MnF3 [C2/c], spins up-up-down-down
functional: r2SCAN meta-GGA
net magnetic moment μ: 0.00 μ_B/atom

CaGe3Te4 [Pm]
functional: DFT (PBEsol)
minimum optical phonon frequency ω_min at the Γ point (imaginary modes negative): 25.24 cm-1
photon energy at which the absorption coefficient reaches 10 μm⁻¹: 0.841 eV
reflectance at 589 nm: 61.76 %
n at 589 nm: 3.863
k at 589 nm: 4.093
n at 193 nm: 1.248

2H-tungsten disulphide [P63/mmc], +1.2% shear strain between [11-20] and [1-100]
functional: rVV10
remark: doubtful
m_e*: 0.56 m₀

C16H4Cl4N4 [P-1], -0.5% biaxial strain in the (001) plane
functional: rVV10
remark: doubtful
hole conductivity effective mass (directional harmonic mean): 1.132 m₀

Nb3Au2 [I4/mmm]
functional: LAK
N(E) within ~0.2 eV of E_F: 0.643 states/eV per atom

Ca2PH [P4/nmm]
functional: PET-OMat-S (machine-learned potential)
E_form: -0.91 eV per atom

Cu3NiAl6 [Amm2]
functional: DFT (PBEsol)
calculated energy gap: 0.00 eV

VNbFe4 [F-43m]
functional: SevenNet-0 (machine-learned potential)
remark: without LO-TO splitting
top zone-centre optical mode: 330 cm-1

AlVSe4 [P2/m]
functional: r2SCAN+D3(BJ)
E_form: -0.72 eV per atom

Pd6AlSb [P4/mmm]
functional: r2SCAN meta-GGA
atomic volume: 15.3 Å^3/atom

C3H6N8O6 [P-1], at 1 GPa
functional: HSE06+D3(BJ)
remark: doubtful
hole conductivity effective mass (directional harmonic mean): 4.635 m₀

In2Al2BP5 [Cm]
functional: PET-MAD-S 1.6 (machine-learned potential)
E_form: -0.38 eV per atom

ordered InP0.25Sb0.75 [I-42m]
functional: DFT (PBEsol)
elastic tensor component C44: 29.84 GPa
isotropic Poisson ratio (VRH): 0.294
Vickers hardness (empirical model): 3.435 GPa
longitudinal sound velocity v_l (polycrystalline): 3.752 km s⁻¹
transverse elastic wave velocity in the polycrystal: 2.027 km s⁻¹
θ_D from elastic constants: 212.0 K

CsAlS2 [C2/c], -2.25% uniaxial strain along [010], other dimensions held
functional: GLLB-SC
hole conductivity effective mass (directional harmonic mean): 2.406 m₀

MgBeZn3Se5 [Imm2]
functional: DFT (PBEsol)
hole conductivity effective mass (directional harmonic mean): 0.321 m₀

orthorhombic TiNiSi [Pnma], +2% uniaxial strain along [100]
functional: DFT (PBEsol)
atomic volume: 12.9 Å^3/atom
expt.: unstrained TiNiSi (Pnma): volume = 13.19 Å³/atom (diffraction)

Sn6S5 [C2/m]
functional: r2SCAN meta-GGA
E_form: -0.28 eV per atom

Co3Zn [R-3m]
functional: optPBE-vdW
calculated energy gap: 0.00 eV

CuGaTi2O6 [R3]
functional: DFT (PBEsol)
lattice parameter a: 5.050 angstrom
cell parameter along the c axis: 13.67 angstrom
density: 5.364 g/cm3
average nearest-neighbor distance: 1.905 angstrom

Hf4NiGaN2 [P-6m2]
functional: DFT (PBEsol)
calculated energy gap: 0.00 eV

Mg3Mn3Se2Te4 [P3m1]
functional: r2SCAN meta-GGA
net magnetic moment μ: 1.25 μ_B/atom

Mn2C [Pnnm], +0.8% uniaxial strain along [010]
functional: DFT (PBEsol)
lattice parameter a: 4.336 angstrom
unit-cell parameter b: 4.649 angstrom
cell parameter along the c axis: 2.787 angstrom
density: 7.206 g/cm3
average nearest-neighbor distance: 1.914 angstrom
shortest C–X distance (X in the first shell): 1.914 angstrom

Zn4Se3 [R-3m]
functional: DFT-LDA
N(E) within ~0.2 eV of E_F: 0.379 states/eV per atom

CdTi2Mo [P4/mmm]
functional: r2SCAN meta-GGA
atomic volume: 17.3 Å^3/atom